{"formula": "Rb24La7WSb16O48", "sg": "Cm", "xc": "r²SCAN", "volume per atom [Å3/atom]": 21.2}
{"formula": "BaIn2P2", "sg": "P2_1/m, #11", "xc": "r²SCAN", "volume per atom [Å3/atom]": 27.8, "experiment": "volume = 26.92 Å³/atom (90 K, diffraction)"}
{"formula": "La7Nb24O72Y", "sg": "P1, #1", "xc": "r²SCAN", "E_form [eV atom⁻¹]": -3.12}
{"formula": "B12Ca", "sg": "Fm-3m, #225", "xc": "r²SCAN+rVV10", "E_form [eV atom⁻¹]": -0.15}
{"formula": "AgCrO8S2", "sg": "C2/m, #12", "xc": "r²SCAN", "net magnetic moment μ [μ_B/atom]": 0.00}
{"formula": "Ag2HgSiSe3S", "sg": "Cm", "xc": "DD-r²SCANH with spin-orbit coupling", "lowest direct band-to-band transition energy minus band gap in DD-r2SCANH [eV]": 0.10}
{"formula": "MnScSi2", "sg": "Pbam, #55", "xc": "r²SCAN", "volume per atom [Å3/atom]": 14.8}
{"formula": "InGe2Sb", "sg": "I-42d", "case": "(116) surface", "xc": "GGA-PBEsol", "surface energy γ [J/m²]": 0.56}
{"formula": "Ga3HfNi12", "sg": "Im-3m, #229", "xc": "r²SCAN", "volume per atom [Å3/atom]": 11.5}
{"formula": "AlSe8Zr4", "sg": "F-43m, #216", "xc": "r²SCAN", "E_form [eV atom⁻¹]": -1.45}
{"formula": "pyrite-type CoPS", "xc": "r²SCAN+rVV10", "volume per atom [Å3/atom]": 13.0}
{"formula": "Cu2GeO3", "sg": "Cc, #9", "case": "Cr substituting for Ge (Cr_Ge)", "xc": "the study of a defect (r²SCAN, against HSE06's band edges)", "defect formation energy E_f (EF at midgap, most favorable chemical potentials) [eV]": 0.27}